First-principles data

| crystal | symmetry | theory | result | observed |
|---|---|---|---|---|
| AlGa2N3 | #44 | r²SCAN+D4 | calculated VBM–CBM gap 2.94 eV | AlGa2N3 (alloy, P63mc): band gap = 4.09 eV (film, photoluminescence peak) |
| PdSrF6 | #225 | PBEsol | low-frequency dielectric constant 4.3 | - |
| YSi2TaO8 | #119 | PBEsol | elastic constant C13 137.7 GPa; elastic constant C33 486.1 GPa; elastic constant C44 93.93 GPa; polycrystalline Poisson's ratio ν (Hill average) 0.302; aggregate compressional wave velocity VP 7.784 km/s; shear sound speed (polycrystalline) 4.147 km/s | - |
| AgAu2CdBa | #22 | vdW-DF-cx | DOS near EF (about ±0.4 eV) 0.405 states/eV per atom | - |